First-principles data

crystal, symmetry, system, method, remark, result, measured
Au, Fm-3m, -1.5% biaxial strain in the (111) plane, EAM (force field), -, strain energy per atom 4.916 meV atom⁻¹; average of the two in-plane principal stresses (tension taken as positive) -3.216 GPa, -
WAlO4, C2/m, (010) plane strained biaxially by -0.5%, r2SCAN, -, strain energy per atom 0.819 meV atom⁻¹; average of the two in-plane principal stresses (tension taken as positive) -2.685 GPa, -
ordered Sr0.5Ca0.5F2, Cmmm, -, r2SCAN+SOC, -, enthalpy of formation -4.13 eV per atom, -
NiRhAl2, P3m1, -, SevenNet-l3i5 (machine-learned potential), without LO-TO splitting, highest optical phonon frequency at Γ 352 cm^-1, -
Ba2SrAs2, P-3m1, -, vdW-DF2, -, enthalpy of formation -1.14 eV per atom, -
orthorhombic black P, -, +3% shear deformation between [100] and [001], HSE06+D3(BJ), without LO-TO splitting, highest optical phonon frequency at Γ 498 cm^-1, "unstrained P (orthorhombic A17 black phosphorus, Cmce): highest zone-centre phonon 467 cm⁻¹ (Raman)"
Bi4Te3, R-3m, -, rVV10, without LO-TO splitting, highest optical phonon frequency at Γ 129 cm^-1, -
scheelite-type CaSeO4, -, -, r2SCAN, -, K0 89 GPa, -
ordered Mg0.5Hg0.5O, R-3m, -, r2SCAN, doubtful, effective mass of electrons 0.48 m_e, -
Hf2SiN4, P-3m1, -, TPSS, -, volume 13.4 Å^3/atom, -
NaCuHgSiSSe3, P1, -, PBEsol, -, K0 45 GPa, -
IrPTe, Pca21, -, HSE06, -, calculated band-gap energy 1.37 eV, -